Task: estimate the r²SCAN result for tetragonal Ca2MnNi4As3 (P-4m2) (remark: not the ground state).
Answer: electronic DOS in a window of about ±0.4 eV centered on the Fermi energy 0.597 states/eV per atom, spin polarization near the Fermi level 1.68 % and maximum spin magnetic moment on a single atom 3.865 Bohr magnetons

Task: estimate the r2SCAN+rVV10 result for rhombohedral BaNi2As2O8 (R-3).
Answer: maximum spin magnetic moment on a single atom 1.689 Bohr magnetons
When it is measured, the ordered moment is 2 μB (for Ni, 4.2 K, neutron diffraction).

Task: estimate the vdW-DF2 result for Ag at the Nb position in lithium niobite (LiNbO2) (1 in every 8 substituted) (remark: doubtful: it includes the strain energy of another functional's geometry).
Answer: substitution energy 6.10 eV

Q: What does HSE give for O at the Cl position in hexagonal Hg3AsS4Cl (P6_3mc) (1 in every 4 substituted)?
A: The calculated largest eigenvalue gap in the neighborhood of the Fermi level is 1.067 eV, the calculated occupied-unoccupied gap is 1.067 eV, the net spin magnetic moment per cell is 1 Bohr magnetons and the maximum spin magnetic moment on a single atom is 0.154 Bohr magnetons.
Experiment gives undoped Hg3AsS4Cl (P63mc) a band gap of 2.41 eV (optical absorption).